crystal  space group  case  functional  remark  result  observed
B₂PN  P4̄m2  Si(N) defect, 1 in 8  PBEsol  -  calculated max. energy gap near EF 0.320 eV; calculated E_gap (HOMO-LUMO) 0.000 eV  -
A-type scandium sesquioxide  -  N(O) defect (4-fold site), 1 in 18  PBEsol0  doubtful  calculated max. energy gap near EF 3.109 eV  undoped Sc2O3 (Ia-3): band gap 6.0 eV (approximate)
ordered In₀.₂₅Ga₀.₇₅N  Amm2  under -0.5% of biaxial strain in the (010) plane ({110} on the underlying cubic axes)  HSE06@PBE  -  calculated max. energy gap near EF 1.749 eV; calculated E_gap (HOMO-LUMO) 1.749 eV  In0.25Ga0.75N (alloy, P63mc): band gap 2.55 eV (film, 105 nm, 295 K, optical transmission)
Pb₂SnI₆  P3̄m1  v(Sn)⁰ defect, 36-atom cell  r2SCANh  -  calculated max. energy gap near EF 2.031 eV; calculated E_gap (HOMO-LUMO) 0.000 eV; largest atomic spin magnetic moment 0.160 μ_B  -
HfSi₃O₈  P2  v(O)⁰ defect (site 2 of 4), 24-atom cell  vdW-DF-cx  -  calculated max. energy gap near EF 2.934 eV; calculated E_gap (HOMO-LUMO) 2.934 eV  -
Ge5Si3  P3m1  neutral Ge-on-Si antisite (site 3 of 3), 32-atom cell  HSE06  -  calculated max. energy gap near EF 0.794 eV; calculated E_gap (HOMO-LUMO) 0.794 eV  -
Na₂TaNbO₆  R3  v(Na)⁰ defect (site 2 of 2), 40-atom cell  PBE  -  calculated max. energy gap near EF 2.604 eV; calculated E_gap (HOMO-LUMO) 0.000 eV  -
TiSi₂O₆  C2  -  PBE  -  calculated max. energy gap near EF 4.122 eV; calculated E_gap (HOMO-LUMO) 4.122 eV  -